HSE06 gives MnCoZn2 (I4/mmm) (at 3 GPa) a calculated band gap of 0.00 eV.
HSEsol predicts that CdSiO3 (P21/c) (+1% uniaxial strain along [010]) has a calculated smallest valence-to-conduction band gap at the same k-point of 4.341 eV. In the lab, unstrained CdSiO3 (P21/c) shows a band gap of 5.1 eV (powder, 10 K, synchrotron UV-VUV luminescence excitation edge).
PBEsol gives ZrTe (Fm-3m) a volume of 24.4 Å³/atom. In the lab, ZrTe (P-6m2) shows a volume of 23.63 Å³/atom (diffraction).
HSE06 gives KHBr2 (I4/mcm) (+1.5% shear strain between [001] and [100]) a calculated smallest valence-to-conduction band gap at the same k-point of 5.563 eV, a m_h* (harmonic average over directions) of 1.093 m_e, an elastic strain energy of 0.089 meV atom⁻¹ and a shearing stress of 0.065 GPa.
LDA predicts that trigonal Fe3CoPdNi (P3m1) has a magnetization M of 1.68 μ_B/atom.
MACE-MPA-0 (machine-learned potential) predicts that Ta3TiV2Pt2 (I4mm) has an enthalpy of formation of -0.37 eV per atom.
rev-vdW-DF2 gives trigonal MoSn3Se8 (P3m1) an enthalpy of formation of -0.29 eV per atom.
PBEsol gives Cu4In3Bi (Pmm2) a volume of 18.8 Å³/atom.
LDA predicts that hexagonal SrTl2P2 (P6_3/mmc) (remark: doubtful: it includes the strain energy of another functional's geometry) has an enthalpy of formation of -0.38 eV per atom.
PBEsol predicts that tetragonal SrPdSn3 (I4mm) has a DOS within ~0.2 eV of E_F of 0.341 states/eV per atom.
PBEsol predicts that tetragonal ordered Cd0.5Hg0.5MnS2 (I-42m) has an enthalpy of formation of -0.40 eV per atom.
r2SCAN predicts that rhombohedral ZnMn2TiO6 (R3) (biaxial ε_∥ = +1.5%, (0001) plane) (remark: doubtful) has a m_h* (harmonic average over directions) of 3.414 m_e.
PBEsol gives tetragonal BaLi2GeS4 (I-42m) a volume of 22.0 Å³/atom.
BLYP predicts that cubic NiIn2O4 (Fd-3m) (spin-polarized, FM) has a DOS within ~0.4 eV of E_F of 0.454 states/eV per atom, a spin polarization P close to the Fermi level of -99.38 % and a maximum atom-resolved spin moment of 1.587 μ_B.
PBEsol gives MgZnO2 (C2/m) (-1.5% biaxial strain in the (001) plane) a calculated smallest valence-to-conduction band gap at the same k-point of 2.225 eV. In the lab, MgZnO2 (alloy, P63mc) shows a band gap of 4.5 eV (film).
r2SCAN+D3(BJ) predicts that 4Hb-tantalum(IV) sulfide has a theoretical density of 7.069 g cm⁻³, a mean nearest-neighbour (NN) spacing of 2.465 Å, a lattice parameter along the a axis of 3.342 Å, a cell length c of 23.80 Å and an average Ta-site bond length (6 nearest neighbors) of 2.465 Å. In experiments on it, a = 3.332, c = 23.62 Å (4Hb). In experiments on TaS2 (hexagonal), the density is 6.86 g/cm³ (298 K).
r2SCAN predicts that monoclinic Cr2Fe5Pd3 (P2/m) (+1.12% shear deformation between [001] and [010]) (remark: doubtful: the cells may be in different spin or electronic states, so their differences needn't come from the stated change) has a magnetization M of 2.08 μ_B/atom.
r2SCAN+D3(BJ) gives monoclinic InTeBr (C2/m) a volume of 32.8 Å³/atom. As measured, InTeBr (P21/c) has a volume of 34.31 Å³/atom (diffraction).
PET-MAD-S 1.6 (machine-learned potential) predicts that monoclinic In3GaAl2PN5 (Cm) (remark: without LO-TO splitting) has a highest Γ-point phonon frequency of 677 cm^-1.
PBEsol gives Li2HgSiS2Se2 (Fmm2) an enthalpy of formation of -0.80 eV per atom.
r2SCAN gives L21 TaCo2Al (biaxial ε_∥ = -1%, (001) plane) a volume of 12.8 Å³/atom.
rVV10 gives C2N2O6S2 (C2/c) (at 6 GPa) an electron effective mass of 2.37 m_e.
SevenNet-0 (machine-learned potential) predicts that Lu2YAlO6 (R-3) has a volume of 12.6 Å³/atom.
optPBE-vdW predicts that CoCuBi (F-43m) has a frequency of the lowest Γ-point optical mode (negative values denote imaginary frequencies) of 119.0 cm^-1.